DFT results

Q: What does r2SCAN give for NbSe8Zr3 (R-3m, rhombohedral)?
A: The bulk elastic modulus is 23 GPa.

Task: estimate the r2SCAN result for Au2Ga2Sr (P4/nmm, tetragonal).
Answer: enthalpy of formation -0.64 eV per atom

Task: estimate the r²SCAN+rVV10 result for CdO6Pb2Te (P21/c, monoclinic).
Answer: bulk elastic modulus 123 GPa

Task: estimate the r2SCAN result for a H interstitial in N8Zr7 (P-1, triclinic).
Answer: interstitial hydrogen binding energy -0.38 eV, excess volume of the cell with one added H atom over the pristine cell 1.6 Å3 and change in the cell's net magnetic moment due to a single hydrogen interstitial 0.00 μ_B

Q: What does r2SCAN give for the (001) surface plane of CdFeRh2 (P4/mmm, tetragonal)?
A: The specific surface energy is 1.58 J/m².

Q: What does r2SCAN give for the (310) surface plane of CuGa3Zr2 (Cm, monoclinic)?
A: The specific surface energy is 1.69 J/m².

Task: estimate the r2SCAN result for Mo4Ta2W3 (P-3m1, trigonal).
Answer: enthalpy of formation -0.07 eV per atom

Task: estimate the HSE06 result for GaLaOS2 (Pbcm, orthorhombic).
Answer: calculated Eg^dir 3.08 eV and calculated electronic band gap Eg with SOC included 3.04 eV
Experimentally, it has a band gap of 3.0 eV (diffuse reflectance).

Task: estimate the r2SCAN result for the (10-11) surface plane of Ir2RuSi2 (P-6m2, hexagonal) (remark: perhaps lowered by a distortion).
Answer: specific surface energy 1.12 J/m²

Q: What does r²SCAN+rVV10 give for Ge2InYb2 (P4/mbm, tetragonal)?
A: The volume is 22.2 Å³/atom.
As measured, it has a volume of 22.30 Å³/atom (120 K, diffraction).

Task: estimate the HSE06 result for calcium indate (Pnma, orthorhombic).
Answer: calculated Eg^dir 3.58 eV, ρ 6.31 g/cm3 and decomposition energy ΔEd (compound minus competing phases) 9 meV atom⁻¹
In the lab, it shows a band gap of 3.2 eV (powder, approximate, RuO2-loaded photocatalyst).

Task: estimate the r2SCAN result for NaMg3Al8 (P3m1).
Answer: calculated band gap Eg 0.00 eV

Task: estimate the r2SCAN result for AuMn16Rh15Si16 (Cm, monoclinic).
Answer: ρ 7.58 g/cm3, decomposition energy ΔEd (compound minus competing phases) 11 meV atom⁻¹, cohesive energy per atom 5.09 eV per atom and DOS at the Fermi level 0.29 per eV per atom

Task: estimate the r²SCAN+U+rVV10 result for cadmium telluromolybdate (P-421m, tetragonal).
Answer: ρ 5.76 g/cm3 and decomposition energy ΔEd (compound minus competing phases) 9 meV atom⁻¹
Experimentally, CdMoTeO6 (P-421m) has a density of 5.59 g/cm³ (tetragonal, directly measured density).

Task: estimate the r2SCAN result for VBO4 (I-4).
Answer: modulus of rigidity 24 GPa and Young modulus 52 GPa

Task: estimate the HSEsol result for BiGa15Se32Te8 (I-4, tetragonal).
Answer: enthalpy of formation -0.48 eV per atom